Calculated properties

r²SCAN+rVV10 gives AuGa2Cl8 (space group C2/m) a volume per atom of 26.8 Å³ per atom.

r²SCAN+rVV10 predicts that Ba2SbI (space group R-3m, rhombohedral) has a volume per atom of 45.2 Å³ per atom.

r2SCAN meta-GGA predicts that Nb2YO5N (space group P1, triclinic) has a volume per atom of 12.3 Å³ per atom.

r2SCAN meta-GGA gives MnNiRuGa (space group F-43m) a volume per atom of 12.8 Å³ per atom.

r2SCAN meta-GGA gives IrNi2Sc4 (space group R-3m, rhombohedral) a volume per atom of 17.8 Å³ per atom.

r2SCAN meta-GGA predicts that SrPa2PuO8 (space group I-4m2) has a volume per atom of 13.4 Å³ per atom.

r2SCAN meta-GGA predicts that WGdN3 (space group P2_1/m, monoclinic) has a volume per atom of 15.8 Å³ per atom.

r²SCAN+rVV10 predicts that SrCaMnSe3 (space group Pnma) has a volume per atom of 25.6 Å³ per atom.

r2SCAN meta-GGA gives ScV6Sn4 (space group R-3m) a volume per atom of 17.5 Å³ per atom.

r2SCAN meta-GGA gives Cu2PtLa2 (space group C2/m, monoclinic) a volume per atom of 23.2 Å³ per atom.

r2SCAN meta-GGA predicts that Al5CoTa (space group P4/mmm, tetragonal) has a volume per atom of 15.1 Å³ per atom.

r2SCAN meta-GGA predicts that InNi6Sc12 (space group Im-3, cubic) has a volume per atom of 19.3 Å³ per atom.

r²SCAN+U predicts that magnesium manganite (MgMn2O4) (space group Imma, orthorhombic) has a volume per atom of 10.6 Å³ per atom. Experiment gives MgMn2O4 (I41/amd) a volume of 10.88 Å³/atom (diffraction).

r2SCAN meta-GGA predicts that AgFe2S3 (space group P21/c) has a volume per atom of 20.6 Å³ per atom. When it is measured, the volume is 20.59 Å³/atom (diffraction).

r²SCAN+U+rVV10 predicts that Sn2VBr6 (space group P21/c) has a volume per atom of 29.9 Å³ per atom.

r2SCAN meta-GGA gives InZrMg (space group Amm2, orthorhombic) a volume per atom of 21.8 Å³ per atom.

r2SCAN meta-GGA gives Pt5FeSb (space group P4/mmm, tetragonal) a volume per atom of 16.7 Å³ per atom.

r2SCAN meta-GGA predicts that Hg3RbCs2F12 (space group C2, monoclinic) has a volume per atom of 19.6 Å³ per atom.

r²SCAN+U gives Cs2UBr2F4 (space group Immm) a volume per atom of 29.9 Å³ per atom.

r²SCAN+U+rVV10 gives Mn2AgTl3Cl8 (space group P-3m1, trigonal) a volume per atom of 28.2 Å³ per atom.

r2SCAN meta-GGA gives Zr2ScN2 (space group Immm, orthorhombic) a volume per atom of 14.5 Å³ per atom.

r²SCAN+rVV10 gives K3Tb2ScS6 (space group C2/m) a volume per atom of 24.7 Å³ per atom.

r²SCAN+U gives MnCePb2O6 (space group C2/m, monoclinic) a volume per atom of 13.7 Å³ per atom.

r2SCAN meta-GGA predicts that Ag3MgBa2 (space group Fmmm, orthorhombic) has a volume per atom of 31.4 Å³ per atom.

r2SCAN meta-GGA gives SnP4O12 (space group Pbcn, orthorhombic) a volume per atom of 14.1 Å³ per atom.

r2SCAN meta-GGA predicts that Au2Mg2SrGe2 (space group R-3m, rhombohedral) has a volume per atom of 21.8 Å³ per atom.

r2SCAN meta-GGA gives Cu2AuAl (space group I-4m2) a volume per atom of 13.6 Å³ per atom.

r²SCAN+rVV10 predicts that InBi2S4I (space group C2/m, monoclinic) has a volume per atom of 26.5 Å³ per atom.

r2SCAN meta-GGA predicts that Ni16Zr3Ho5As12 (space group P-62m, hexagonal) has a volume per atom of 15.0 Å³ per atom.

r2SCAN meta-GGA predicts that CoZr2 (space group Cmcm, orthorhombic) has a volume per atom of 18.9 Å³ per atom. As measured, CoZr2 (I4/mcm) has a volume of 18.62 Å³/atom (diffraction).

r²SCAN+rVV10 gives tin monoselenide (SnSe) (space group I4/m, tetragonal) a volume per atom of 32.5 Å³ per atom. When SnSe (Fm-3m) is measured, the volume is 27.27 Å³/atom (diffraction).

r²SCAN+rVV10 predicts that Tl5Sn3Cl12 (space group P-62m) has a volume per atom of 30.2 Å³ per atom.